First-principles data

* ScGaS2 in No. 166: r²SCAN formation energy -1.41 eV/atom
* orthorhombic SiS2: HSE06 calculated least direct gap 4.21 eV
* PbSb2F12 in No. 147: r²SCAN density 4.65 g/cm³, cohesive energy 3.74 eV/atom
* ErTmN2 in R-3m: PBEsol density 11.14 g/cm³, states at Fermi level 0.01 per eV per atom
* BiInS3 in No. 62: HSE06+D3 calculated least direct gap 2.34 eV, density 6.11 g/cm³, energy above competing phases -3 meV/atom; vs lab value: BiInS3 (Pnma): band gap = 1.3 eV (film, 500 nm, optical absorption)
* α-PdCl2: HSE06 calculated least direct gap 2.83 eV
* LaAlCrS4 in No. 82: r2SCAN+rVV10 largest atomic moment 3.26 μB, magnetisation 0.00 T, lead of parallel spins over the best other order -8 meV per magnetic atom
* YbLu2F8 in Cm: HSE06 calculated band gap 3.24 eV
* LaTaO4 in Cmcm: PBE net magnetic moment 0.00 μB/atom
* Cs2Cd7Te8 in P1: HSE06 calculated band gap 1.81 eV
* KNbF6 in P-31c: r²SCAN formation energy -3.39 eV/atom
* CsKSe in No. 62: r2SCAN+rVV10 formation energy -1.34 eV/atom